Calculated properties

MACE-MPA-0 (machine-learned potential) gives LaNbO4 (P-4m2) (remark: without LO-TO splitting) a highest zone-center phonon frequency of 618 cm-1. Experimentally, LaNbO4 (monoclinic fergusonite, C2/c) has a highest zone-centre phonon of 803.4 cm⁻¹ (powder, 300 K, Raman spectroscopy).
PET-OMAD-S (machine-learned potential) gives Mg₂AsI (R3m) ((0001) in-plane biaxial strain of -3%) (remark: without LO-TO splitting) a highest zone-center phonon frequency of 352 cm-1.
PBE+D3(BJ) predicts that WSSe (P-6m2) (-3% biaxial strain in the (0001) plane, other dimensions held) (remark: without LO-TO splitting) has a highest zone-center phonon frequency of 439 cm-1. Experimentally, WSSe (P3m1) has a highest zone-centre phonon of 422 cm⁻¹ (film, 1 layer, 10 K, Raman).
GGA-PBEsol gives MgZn2O3 (R3) (at 15 GPa) (remark: without LO-TO splitting) a highest zone-center phonon frequency of 652 cm-1.
GGA-PBE gives cubic perovskite cesium calcium fluoride (Pm3̄m) (remark: without LO-TO splitting) a highest zone-center phonon frequency of 325 cm-1.
LDA gives mercury(I) bromide (I4/mmm) (remark: without LO-TO splitting) a highest zone-center phonon frequency of 212 cm-1. In experiments on it, the highest zone-centre phonon is 221 cm⁻¹ (tetragonal, Raman spectroscopy).
PET-OMat-S (machine-learned potential) gives FeSi-type RuSi (P213) (-3% uniaxial strain along [111]) (remark: without LO-TO splitting) a highest zone-center phonon frequency of 455 cm-1.
MACE-MPA-0+D3(BJ) (machine-learned potential) gives ordered W₀.₇₅Mo₀.₂₅Te₂ (Pmm2) (remark: without LO-TO splitting) a highest zone-center phonon frequency of 250 cm-1.
rev-vdW-DF2 gives NbMoS₄ (P6̄m2) ((0001) in-plane biaxial strain of +2.4%) (remark: without LO-TO splitting) a highest zone-center phonon frequency of 418 cm-1.
r²SCAN gives Al₂NP (P3m1) (+2.25% shear, axes [0001] and [11̄00]) (remark: without LO-TO splitting) a highest zone-center phonon frequency of 665 cm-1.
PET-OMAD-S (machine-learned potential) predicts that SnGeSeTe (P4/mmm) (remark: without LO-TO splitting) has a highest zone-center phonon frequency of 116 cm-1.
GFN1-xTB (tight binding) predicts that zinc-blende Si₀.₅Ge₀.₅ (F4̄3m) (remark: without LO-TO splitting) has a highest zone-center phonon frequency of 332 cm-1. Experimentally, Si0.5Ge0.5 (diamond-type random alloy, Fd-3m) has a highest zone-centre phonon of 490 cm⁻¹ (film, 300 K, Raman scattering).
GGA-PBE predicts that Ga2AlPAs2 (P3m1) (remark: without LO-TO splitting) has a highest zone-center phonon frequency of 414 cm-1.
MACE-MPA-0+D3(BJ) (machine-learned potential) predicts that ordered Hf₀.₅Zr₀.₅O₂ (P4̄m2) (remark: without LO-TO splitting) has a highest zone-center phonon frequency of 642 cm-1.
PET-MAD-S 1.6 (machine-learned potential) predicts that Ga₇As₂Sb₅ (R3m) (remark: without LO-TO splitting) has a highest zone-center phonon frequency of 259 cm-1.
revPBE+D3 gives copper(I) oxide (Pn3̄m) ((111) in-plane biaxial strain of -1.2%) (remark: without LO-TO splitting) a highest zone-center phonon frequency of 627 cm-1. As measured, unstrained Cu2O (Pn-3m) has a highest zone-centre phonon of 79 meV (Γ4- (Γ15-) mode).
GGA-PBEsol predicts that CdCaGeP₂ (P6₃mc) (ε = +2% along [112̄0], all other strain components zero) (remark: without LO-TO splitting) has a highest zone-center phonon frequency of 297 cm-1.
PET-OMat-S (machine-learned potential) predicts that CuAu-ordered In₀.₅Ga₀.₅P (-0.75% axial strain in the [110] direction) (remark: without LO-TO splitting) has a highest zone-center phonon frequency of 326 cm-1. When unstrained In0.5Ga0.5P (alloy, F-43m) is measured, the highest zone-centre phonon is 372 cm⁻¹ (infrared transmission).
PET-OMat-S (machine-learned potential) predicts that Pb₃S₂Se (I4/mmm) ((001) in-plane biaxial strain of -0.5%) (remark: without LO-TO splitting) has a highest zone-center phonon frequency of 173 cm-1.
PBE+D3(BJ) gives alpha-Sn (Fd-3m) (remark: without LO-TO splitting) a highest zone-center phonon frequency of 181 cm-1. Measurements on Sn (alpha-Sn, diamond structure, Fd-3m) find a highest zone-centre phonon of 197 cm⁻¹ (film, Raman spectroscopy).
SevenNet-0 (machine-learned potential) gives BaLaCu2O6 (P4/mmm) (remark: without LO-TO splitting) a highest zone-center phonon frequency of 425 cm-1.
PET-MAD-S 1.6 (machine-learned potential) predicts that Pb₃CaSe₂S₂ (P4/mmm) (remark: without LO-TO splitting) has a highest zone-center phonon frequency of 165 cm-1.
PET-OMat-S (machine-learned potential) gives rock-salt AgCl (Fm-3m) (remark: without LO-TO splitting) a highest zone-center phonon frequency of 95 cm-1. Measurements on it find a highest zone-centre phonon of 105 cm⁻¹ (290 K, far-infrared reflection).
RPBE gives 4H-SiC (P63mc) (remark: without LO-TO splitting) a highest zone-center phonon frequency of 905 cm-1. Measurements on SiC (3C (zinc blende), F-43m) find a highest zone-centre phonon of 797.5 cm⁻¹ (292 K, FTIR reflectance).
GGA-PBEsol gives thortveitite-type lutetium pyrosilicate (-2.4% axial strain in the [100] direction) (remark: without LO-TO splitting) a highest zone-center phonon frequency of 1124 cm-1.
LDA predicts that boron nitride (P6̄m2) (-1% axial strain in the [112̄0] direction) (remark: without LO-TO splitting) has a highest zone-center phonon frequency of 1449 cm-1. When unstrained BN (hexagonal, P63/mmc) is measured, the highest zone-centre phonon is 1370 cm⁻¹ (Lorentz oscillator parameters from literature infrared data).
r²SCAN gives rutile SnO2 (P42/mnm) (remark: without LO-TO splitting) a highest zone-center phonon frequency of 764 cm-1. When it is measured, the highest zone-centre phonon is 773 cm⁻¹ (rutile (cassiterite), Raman).
PET-MAD-S 1.6 (machine-learned potential) predicts that ZnCd₂F₆ (Immm) (remark: without LO-TO splitting) has a highest zone-center phonon frequency of 419 cm-1.
GGA-PBEsol predicts that silver tantalate (R3̄c) (+1.5% axial strain in the [0001] direction) (remark: without LO-TO splitting) has a highest zone-center phonon frequency of 897 cm-1.
GGA-PBEsol gives zinc silicon nitride (P3m1) (remark: without LO-TO splitting) a highest zone-center phonon frequency of 1000 cm-1.
PBE+D3(BJ) predicts that MoSTe (R3m) (+1.2% biaxial strain in the (0001) plane) (remark: without LO-TO splitting) has a highest zone-center phonon frequency of 409 cm-1.
GGA-PBEsol predicts that HgBa₂TeO₆ (Fm3̄m) (remark: without LO-TO splitting) has a highest zone-center phonon frequency of 686 cm-1.